Formula; Space group; System; Theory; Remark; Result; measured
NpBr4; I41/amd; +1.5% biaxial strain in the (100) plane; r2SCAN meta-GGA; -; V/N 32.6 A^3/atom; -
Au1 Ga5 Ru4; P4/mmm, No. 123; -; r2SCAN+SOC; -; formation energy from the elements -0.29 eV atom⁻¹; -
Zr3S2Te2Se2; P1; P1 order with 60% unlike pairs; HSE06+D3(BJ); -; calculated E_gap 0.65 eV; -
S1 Se1 Sn1; R3m, No. 160; -; HSE06+D3(BJ); doubtful: it relaxed to a cell whose proportions differ from the given one's by over 8%; calculated E_gap 0.56 eV; S1 Se1 Sn1 (alloy, P-3m1): band gap = 1.59 eV (nanostructure, diffuse reflectance)
Cr3Ge; Fm-3m; +0.5% biaxial strain in the (111) plane; DFT (PBEsol); -; "orbital part of the moment on the most strongly magnetic element 0.001 μB; strain energy 0.497 meV atom⁻¹; average in-plane stress (tensile positive) 1.613 GPa"; -
Hf2 In1 V1; P4/mmm, No. 123; +0.5% isotropic strain within the (001) plane; DFT-LDA; -; "N(E) within ~0.2 eV of E_F 1.110 states/eV per atom; ⟨v_F⟩ 2.717 10⁵ m/s"; -
Ag1 Cu4 Pt3; P2/m, No. 10; -; PET-OMat-S (machine-learned potential); without LO-TO splitting; highest Γ-point phonon frequency 243 cm^-1; -
orthorhombic calcium zirconium trioxide; Pnma, No. 62; -; DD-r2SCANH; -; calculated E_gap 6.48 eV; -
As2 Co2 Fe1 Mn1; Pmc2_1, No. 26; -; MACE-MPA-0 (machine-learned potential); -; B_0 141 GPa; -
S3 Se5 V1 W3; P3m1, No. 156; -; r2SCAN+D3(BJ); -; "density ρ 7.784 g/cm3; mean distance to the closest neighbouring atom 2.466 angstrom; cell parameter a 3.251 angstrom; lattice parameter c 25.49 angstrom; avg. NN distance at the V site (6 neighbors) 2.467 angstrom"; -
La5AuS8; I-4; -; SevenNet-l3i5 (machine-learned potential); -; lowest Γ-point phonon frequency excluding acoustic modes (imaginary reported as negative) -52.57 cm^-1; -
Ag1 Al5 Co1 Cu1; P3m1, No. 156; -; r2SCAN meta-GGA; -; N(E) within ~0.2 eV of E_F 0.296 states/eV per atom; -
Ni5 Pt1; P-62m, No. 189; -; EAM (force field); -; B_0 192 GPa; -
La2Ni17; R-3m; -; DFT (PBEsol); -; formation energy from the elements -0.14 eV atom⁻¹; -
Mg1 Ti1 Zn1; P4/nmm, No. 129; -; DFT-LDA; doubtful: it includes the strain energy of another functional's geometry; formation energy from the elements -0.09 eV atom⁻¹; -
Bi1 In4 S3; I4/mmm, No. 139; under 6 GPa; r2SCAN+D3(BJ)-ATM+SOC; -; N(E) within ~0.2 eV of E_F 0.334 states/eV per atom; -